First-principles data

cubic LaOF (F-43m, cubic) was studied in BLYP, where its mean atomic volume equals 17 Å^3/atom. In experiments on LaOF (R-3m), the volume is 15.96 Å³/atom (diffraction).
Within r2SCAN, tetragonal Mn3RuSr8O16 (I4/mmm, tetragonal) is found to have a magnetic moment per atom of 0.5 μB per atom.
monoclinic VTaO5 (P21/m, monoclinic) (+2.25% shear, axes [010] and [001]) was studied in PBE (remark: doubtful), where its conduction-band effective mass equals 4.00 mₑ.
Within revPBE, AgInSe2 (P3m1) (remark: doubtful) is found to have an average vF of 2.605 10⁵ m/s.
monoclinic Ge2Sb2Se5 (Cm, monoclinic) (biaxially strained by -0.8% in the (010) plane) was studied in PBEsol, where its elastic strain energy equals 1.083 meV atom⁻¹ and its ⟨σ∥⟩ (tension positive) equals -0.831 GPa.
tetragonal Hf2CaBaO6 (I-42m, tetragonal) (at 3 GPa) was studied in PBEsol, where its mean atomic volume equals 13 Å^3/atom.
Within PET-OMat-S (machine-learned potential), NiW (P4/mmm) (remark: without LO-TO splitting) is found to have a highest optical phonon frequency at Γ of 218 cm^-1.
Within SevenNet-l3i5 (machine-learned potential), trigonal AlGa2P3 (P3m1, trigonal) is found to have a mean atomic volume of 21 Å^3/atom.
monoclinic Pt5Mo (Cm, monoclinic) (biaxially strained by +2% in the (001) plane) was studied in LDA, where its mean atomic volume equals 15 Å^3/atom.
Within PBEsol, a 2D sheet of VTiO4 (under an in-plane biaxial strain of -0.8%) is found to have an electronic density of states near the Fermi level (within about 0.2 eV) of 0.547 states/eV per atom, an electron spin polarization in an energy window around EF of 99.75 %, a maximum local spin moment of 0.742 μB, an elastic strain energy of 1.968 meV atom⁻¹ and a mean in-plane stress (σxx + σyy)/2 (negative in compression) of -1.524 N/m.
Within PET-MAD-S 1.6 (machine-learned potential), tetragonal HgSnPb2Te4 (P4/mmm, tetragonal) (biaxially strained by +4.5% in the (110) plane) is found to have a mean atomic volume of 36 Å^3/atom.
Within PBE, MgEr2Ni2 (P4/mbm) is found to have a ΔEf of -0.4 eV/atom.
cubic Rh3Zr (Pm-3m, cubic) (lattice parameters set to VRh3 values) was studied in SevenNet-0 (machine-learned potential) (remark: without LO-TO splitting), where its highest optical phonon frequency at Γ equals 259 cm^-1.
Within SevenNet-0 (machine-learned potential), hexagonal Co6MgGe6 (P6/mmm, hexagonal) (biaxially strained by +1% in the (10-10) plane) is found to have a mean atomic volume of 13 Å^3/atom. Experiment gives unstrained Co6MgGe6 (P6/mmm) a volume of 13.27 Å³/atom (diffraction).
Within MACE-MPA-0 (machine-learned potential), trigonal MoWN2 (P-3m1, trigonal) is found to have an isotropic shear modulus μ (Hill approximation) of 221.3 GPa, a VRH Young's modulus of 570.6 GPa, a C11 of 727.1 GPa, a C12 of 348.9 GPa, a C13 of 242.9 GPa and a C33 of 938.3 GPa.
tetragonal Pb2CaSrSe6 (I-42m, tetragonal) was studied in MACE-MPA-0 (machine-learned potential) (remark: without LO-TO splitting), where its highest optical phonon frequency at Γ equals 262 cm^-1.